First-principles data

Ge2N2O (Cmc21), (010) surface, 11.7 Å film | HSE06@PBE | valence band maximum below the vacuum level 7.52 eV
orthorhombic tritantalum pentanitride (001), 5.2 Å thick | PW91 | valence band maximum below the vacuum level 5.18 eV [expt.: Ta3N5 (orthorhombic, Cmcm): ionisation energy = 6.2 eV (nanostructure, UPS)]
ordered Cd0.5Zn0.5Te, (11-20) slab, roughly 9 Å in thickness, corresponding to a {110} face of the cubic parent | DFT (PBEsol) | valence band maximum below the vacuum level 5.26 eV
3R-MoS2 (R3m), sheet, 1 layer | r2SCAN+rVV10 | valence band maximum below the vacuum level 6.13 eV [expt.: MoS2 (2H monolayer, P63/mmc): ionisation energy = 6.02 eV (monolayer, UPS)]
LiOH (anhydrous lithium hydroxide) (P4/nmm, no. 129), ultrathin sheet, 3L | PBE+D3(BJ) | valence band maximum below the vacuum level 4.94 eV
ordered In0.5Al0.5P (11-20) (R3m, no. 160), 4.0 Å thick | DFT (PBE) | valence band maximum below the vacuum level 5.66 eV
RbBSe3 (001) (P2_1/c, no. 14), 8.9 Å thick | DFT (PBE) | valence band maximum below the vacuum level 4.29 eV
CuCrS2 (copper chromium disulfide) (R3m, no. 160), (11-20) surface plane, 6.9 Å thick | SCAN | valence band maximum below the vacuum level 5.09 eV
GaP (gallium monophosphide), (110) surface plane, 13.5 Å thick | PBE+D3(BJ) | valence band maximum below the vacuum level 5.30 eV [expt.: ionisation energy = 6.01 eV ((110) face)]
ordered GeS0.2Se0.4Te0.4 (11-20) (R3m, no. 160), 4.0 Å thick | DFT (PBEsol) | valence band maximum below the vacuum level 4.74 eV
ordered Ga0.5Al0.5Sb (11-20) (P3m1, no. 156), 11.0 Å thick | DFT (PBE) | valence band maximum below the vacuum level 4.83 eV
MoTe2 (molybdenum(IV) telluride), ultrathin sheet | hybrid DFT (HSE06) | valence band maximum below the vacuum level 5.23 eV
ScGaN2 (P3m1), (11-20) surface, 6.8 Å film | DFT (PBEsol) | valence band maximum below the vacuum level 4.50 eV
MgSbSe3 (R-3, no. 148), ultrathin sheet, 3L | PBE+D3 | valence band maximum below the vacuum level 5.88 eV
ZrNBr (zirconium nitride bromide) (Pmmn, no. 59), ultrathin sheet, 2L | HSE06@PBE | valence band maximum below the vacuum level 7.04 eV
rhombohedral chromic bromide, ultrathin sheet, 1L nanosheet | HSEsol | valence band maximum below the vacuum level 7.55 eV
KInTe2 (I4/mcm), (101) surface, 5.5 Å film | DFT (PBE) | valence band maximum below the vacuum level 4.21 eV
Al2O3, (0001) film, about 9 Å thick | RPBE | valence band maximum below the vacuum level 6.51 eV
Ga2SeS, sheet | WC | valence band maximum below the vacuum level 5.95 eV
YBi2SbS6 (Cm, no. 8), ultrathin sheet, 1L nanosheet | PBE+D3(BJ) (remark: doubtful) | valence band maximum below the vacuum level 5.92 eV
Ba2S3 (110) (I4_1md, no. 109), 8.6 Å thick | PBE+D3(BJ) | valence band maximum below the vacuum level 4.16 eV
orthorhombic tridymite (SiO2) (C2221), (110) surface, 13.1 Å film | DFT (LDA) | valence band maximum below the vacuum level 6.74 eV [expt.: SiO2 (amorphous): ionisation energy = 9.4 eV]
AgBiCl4, ultrathin sheet | DFT (PBEsol) | valence band maximum below the vacuum level 6.23 eV
NaLiAl2Se4 (C2221), (010) surface, 9.6 Å film | DFT (PBEsol) | valence band maximum below the vacuum level 4.60 eV